First-principles data

Crystal  Space group  Case  measured  Method  Remark  Volume [Å³/atom]
titanium niobium oxide (TiNb₃O₈)  Immm  -  -  MACE-MPA-0 (machine-learned potential)  -  11.9
In2O  Pn-3m  -  -  GGA-PBEsol  -  20.8
hafnium tantalum vanadium nitride (HfTaV₄N₆)  P3m1  -2.4% isotropic strain within the (101̄0) plane  -  SevenNet-0 (machine-learned potential)  -  9.5
InAlSeTe  P3m1  +0.8% isotropic strain within the (0001) plane  -  LDA  -  29.4
rhombohedral perovskite lanthanum gallate  -  +0.75% isotropic strain within the (0001) plane  unstrained LaGaO3 (R-3c): volume = 11.91 Å³/atom (diffraction)  GGA-PBEsol  -  11.8
Sc4SiO8  C2/m  at 1.5 GPa  -  r²SCAN  -  11.3
B1 hafnium nitride  -  under an applied pressure of 4 GPa  HfN (Fm-3m) at ambient pressure: volume = 11.53 Å³/atom (diffraction)  GGA-PBE  -  11.6
B1 potassium fluoride  -  -  volume = 19.11 Å³/atom (diffraction)  MS2  -  18.8
gallium indium hafnium nitride (Ga₂InHf₂N₅)  R3̄m  -  -  SevenNet-l3i5 (machine-learned potential)  -  12.6
magnesium cadmium zinc oxide (MgCdZn₂O₄)  Pm  -  -  SevenNet-0 (machine-learned potential)  -  14.1
In5PSb4  R3m  -  -  PET-OMat-S (machine-learned potential)  -  34.5
Bi₂Sb₂S₃Te₃  Cm  uniaxial strain ∥ [010]: +1.5%  -  PET-MAD-S 1.6+D3(BJ) (machine-learned potential)  -  29.7
WMoS2Se2  P-6m2  -  -  PET-OMAD-S+D3(BJ) (machine-learned potential)  -  17.6
Ge₃Si₅  Pmm2  +4.5% isotropic strain within the (001) plane  -  Tersoff (force field)  -  22.0
MnRuPt4Al2  R-3m  -  -  GGA-PBEsol  doubtful  14.5
MnSnN2  C2/m  +2.4% biaxial strain in the (010) plane  -  MACE-MPA-0 (machine-learned potential)  -  12.3
half-Heusler lithium zinc phosphide  -  +2% isotropic strain within the (001) plane  unstrained LiZnP (F-43m): volume = 16.08 Å³/atom (diffraction)  GGA-PBEsol  -  15.7
potassium tetrachloroplatinate  P4/mmm  -  volume = 29.23 Å³/atom (diffraction)  r²SCAN  -  29.2
rubidium mercury fluoride (Rb₂HgF₄)  I4/mmm  -  -  PET-OMAD-S (machine-learned potential)  -  20.5
HgZnS2  P3m1  -1.6% biaxial strain in the (0001) plane  -  PET-OMAD-S+D3(BJ) (machine-learned potential)  -  21.0
Ga-Pt compound GaPt₇  Fm3̄m  -  -  MACE-MPA-0 (machine-learned potential)  -  15.5
tantalum niobium carbide (TaNb₅C₆)  P6̄  -  -  GGA-PBEsol  -  11.9
GeIn₂Te₄  R3m  -  -  LDA  -  28.5
rock salt lithium fluoride  -  uniaxial strain ∥ [001]: +1.6%  unstrained LiF (Fm-3m): volume = 8.17 Å³/atom (diffraction)  PET-OMat-S (machine-learned potential)  -  8.4
Zr-Pd-Au-Zn compound ZrPd₄AuZn₂  R3̄m  -  -  GGA-PBE  -  16.2
Hf₂CN  Imma  -  -  GGA-PBEsol  -  11.8
GeZrO₄  Cmmm  -  GeZrO4 (I41/a): volume = 10.41 Å³/atom (diffraction)  rigid-ion Morse (force field)  -  11.1
lanthanum lead titanium oxide (La₂PbTiO₆)  R3̄  -  -  r2SCAN+rVV10  -  14.7
WZrS₂Te₂  P6̄m2  +1.5% isotropic strain within the (0001) plane  -  rVV10  -  25.0
Sn3GeSi2N8  Pm  -3.6% biaxial strain in the (001) plane  -  GGA-PBEsol  -  12.6
yttrium silver gallium hydride (YAg₂GaH₈)  I4̄  -  -  PET-MAD-S 1.6 (machine-learned potential)  -  10.5
Zr2HfS6  I4/mmm  at 6 GPa  -  GGA-PBEsol  -  18.7